- Al$_{3}$Zr$_{2}$ (No. 43), (331) facet: r2SCAN surface energy 1.9 J/m²
- Cu$_{2}$MgS$_{3}$SeSi (No. 31): r2SCAN+rVV10 volume 19 A^3/atom
- MgHgZn2Te4 (I-42m): r2SCAN+rVV10 heat of formation -0.5 eV per atom
- dinickel orthosilicate (No. 227): HSE06 heat of formation -2.1 eV per atom; vs measured: formation enthalpy = -1390 kJ/mol (powder, 298.15 K)
- Au$_{2}$InRh (No. 123), (212) facet: r2SCAN surface energy 1.3 J/m²
- švenekite (monocalcium arsenate): r2SCAN+rVV10 volume 11 A^3/atom; vs measured: volume = 10.99 Å³/atom (diffraction)
- AgGaTeSe (I212121): r2SCAN magnetization M 0.0 Bohr magnetons per atom
- CaF$_{6}$Nb (No. 166): r2SCAN volume 19 A^3/atom
- Al$_{2}$Co$_{3}$Si (No. 123): PBEsol G-modulus 105 GPa, Young's modulus 270 GPa
- cubic hafnium vanadate (No. 205): r2SCAN+U heat of formation -2.8 eV per atom
- perovskite barium metastannate: r2SCAN theoretical smallest valence-to-conduction band separation at the same k-point 2.05 eV; vs measured: smallest direct gap = 3.1 eV (cubic perovskite, single crystal, optical transmission)
- BaIn2Te2S2 (Cccm): r2SCAN+rVV10 B$_{0}$ 29 GPa
- Fe$_{3}$Si$_{2}$V (No. 164): r2SCAN volume 11 A^3/atom
- NaPd$_{5}$Si$_{2}$ (No. 71), (121) facet: r2SCAN electron work function 4.5 eV
- monoclinic copper germanium sulphide, (13$\bar{1}$) facet: r2SCAN (remark: may be polar) surface energy 0.5 J/m²
- BaO$_{4}$Ru (No. 88), double counting: following, bands: pbesol, kelvin: 600: PBEsol+DMFT at 600 K spectral weight on magnetic ions normalised to the total at the poorer edge of the DMFT energy gap, assigned 0 if there is no gap or a broad band sets it 45 %
- elpasolite Rb2NaYF6 (Fm-3m): AFQMC on the volume (with the RPA's size correction) B$_{AFQMC}$ 38.5 GPa, AFQMC equilibrium volume 17.14 A^3/atom, relative change in cell volume on going from DFT to auxiliary-field QMC -0.4 %; vs measured: volume = 17.59 Å³/atom (diffraction)
- NaTeF5 (Pnma): r2SCAN+rVV10 magnetization M 0.0 Bohr magnetons per atom
- GdNi$_{3}$ (No. 166), (0001) facet: r2SCAN surface energy 1.6 J/m²
- SnZnZr$_{6}$ (No. 225): r2SCAN G-modulus 55 GPa, Young's modulus 139 GPa
- Na3LaO3 (Pm-3m): r2SCAN heat of formation -2.2 eV per atom
- AlCa$_{3}$N$_{3}$ (No. 14), (100) facet: r2SCAN surface energy 1.0 J/m²
- Ba$_{3}$O$_{9}$Sc$_{4}$ (No. 166): r2SCAN+rVV10 density ρ 5.36 g/cm3, energy relative to competing phases -20 meV per atom, energy of cohesion 6.67 eV per atom
- Ca$_{2}$CrNbO$_{6}$ (No. 14), start: r²SCAN: spin-polarised G₀W₀@r2SCAN lowest empty d level relative to the conduction band minimum (G0W0 on top of r²SCAN) 0.00 eV